DFT results

At the vdW-DF2 level, K$_3$Ta$_2$AsSe$_{11}$ [Cc] shows a theoretical least direct gap of 1.15 eV.
According to DFT (PBE), Ba3Tb2P4S16 [Pbcn] has a lattice constant a of 19.419 Å, a lattice constant b of 10.439 Å and a lattice constant c of 12.803 Å. As measured, it has a = 19.113, b = 10.261, c = 12.616 Å (293 K, diffraction, on the paper's own axes).
According to rev-vdW-DF2, yellow-phase CsSnI$_3$ [Pnma] has a lattice constant a of 10.415 Å, a lattice constant b of 4.733 Å and a lattice constant c of 17.681 Å. In the lab, it shows a = 10.35, b = 4.763, c = 17.684 Å (300 K, X-ray diffraction, on the paper's own axes).
At the PBE+D3 level, rock-salt LaTe [Fm$\bar{3}$m] shows an elastic constant C33 of 162 GPa, an elastic constant C44 of 7.3 GPa and an elastic constant C66 of 7.3 GPa.
According to B3LYP, tremolite Ca$_2$Mg$_5$Si$_8$O$_{22}$(OH)$_2$ has a lattice constant a of 9.978 Å, a lattice constant b of 18.173 Å, a lattice constant c of 5.325 Å and a cell angle β of 104.20 degrees.
According to revTPSS, C40 NbSi$_2$ has a net magnetic moment of 0.0 μB per atom.
According to PBE+D3, SrGe2 [P-3m1] has a formation energy of -0.6 eV per atom.
At the evGW0 level, Tl2Hg3Se4 [C2/c] (on the r2SCAN+rVV10 structure) shows a theoretical least direct gap of 2.09 eV. In experiments on it, the optical gap is 1.57 eV (at an unstated temperature).
At the optB88-vdW level, Na$_2$Ti$_2$Sb$_2$O [I4/mmm] shows a spin moment of Ti of 0.13 μB.
According to QSGW, alpha-BaZn$_2$As$_2$ [Pnma] (r2SCAN-optimized structure) has a theoretical band gap of 1.1 eV. Experimentally, BaZn2As2 (tetragonal ThCr2Si2-type (beta), I4/mmm) has a band gap of 0.23 eV (ceramic, four-probe dc conductivity).
According to MS2, hercynite (FeAl$_2$O$_4$) has a volume of 10 Å³ per atom. Measurements on it find a volume of 9.69 Å³/atom (diffraction).
At the DFT (PBEsol) level, Pb2O3 [P21/c] shows a lattice constant a of 7.567 Å, a lattice constant b of 5.668 Å, a lattice constant c of 7.812 Å and a cell angle β of 112.87 degrees.
According to DFT (PBE), hexagonal CuS has a net magnetic moment of 0.0 μB per atom.
According to vdW-DF2, seligmannite PbCuAsS$_3$ has a volume of 26 Å³ per atom. When it is measured, the volume is 22.44 Å³/atom (diffraction).
According to PBE0, rock-salt BaTe [Fm$\bar{3}$m] (structure from r2SCAN with the rVV10 vdW correction) has a theoretical band gap of 3.0 eV.
According to hybrid DFT (HSE06), rock-salt RbCl [Fm$\bar{3}$m] has a Debye temperature of 171 K. When it is measured, the Debye temperature is 165 K (calorimetric, limit T to 0 K).